Calculated properties

compound; space group; system; method; calculated direct band gap [eV]; observed
HfSnO4; Pmma; -1.5% biaxial strain in the (100) plane; PBEsol0; 5.649; -
CdZnS2; P3m1; -; HSEsol; 2.204; -
monoclinic ordered Rb0.4K0.6Cl; C2/m; -2% biaxial strain in the (001) plane; PBEsol; 5.178; -
CaZnO2; P3m1; -; HSE06@PBE; 3.293; -
c-BN; -; -2.4% biaxial strain in the (001) plane, other dimensions held; GW (G0W0@PBE); 11.12; BN (hexagonal (layered), P63/mmc): smallest direct gap 6.42 eV (film, 300 K, photocurrent excitation spectroscopy)
t-HfO2; -; +3% uniaxial strain along [100]; HSE06@PBE; 6.382; unstrained HfO2 (phase not stated): smallest direct gap 5.9 eV
orthorhombic ordered Ge0.125Si0.875; Amm2; +1% biaxial strain in the (100) plane; PBE0; 1.869; -
InN; -; -; HSEsol; 0.684; band gap 0.72 eV
orthorhombic AlB2N3; Cmcm; -; TPSS; 2.610; -
orthorhombic La3GeN3O2; Fmm2; -; HSE06@PBE; 3.627; -
SnS2; -; two-dimensional crystal, +2% biaxial strain in its plane; PBE; 1.792; -
orthorhombic Al3P2As; Imm2; -; HSE06@PBE; 2.256; -
1T-HfS2; P-3m1; -; PBE; 1.856; -
YScAl2O6; P-3m1; +2.4% biaxial strain in the (10-10) plane; GW (G0W0@PBE); 5.966; -
trigonal ScGeBi3S7; P3m1; -; HSE06; 1.420; -
orthorhombic HInO2; Pmn21; +3% uniaxial strain along [001]; HSE06@PBE; 3.400; HInO2 (Pmn21): optical gap 3.7 eV (at an unstated temperature, by diffuse reflectance, on a powder)
orthorhombic Cs2S3; Cmc21; -1% biaxial strain in the (010) plane; PBEsol; 1.373; -
LuScGaAlO6; Cm; -; WC; 3.414; -
O3-type CoNaO2; -; -4.5% uniaxial strain along [0001]; PBE; 1.180; -
monoclinic InAl5As6; Cm; on the lattice of InGa5As6; PW91; 1.549; -
monoclinic ordered Sc0.25Ga0.25Al0.5N; Pm; +1.6% biaxial strain in the (001) plane, other dimensions held; HSE06; 4.289; -
rhombohedral AlSc2YN4; R-3m; -; HSE06; 2.376; -
orthorhombic ordered In0.5Al0.5P0.25Sb0.75; Pmm2; -; HSE06; 0.990; -
Sn5S3Se7; Cm; -; HSE06@PBE; 1.398; -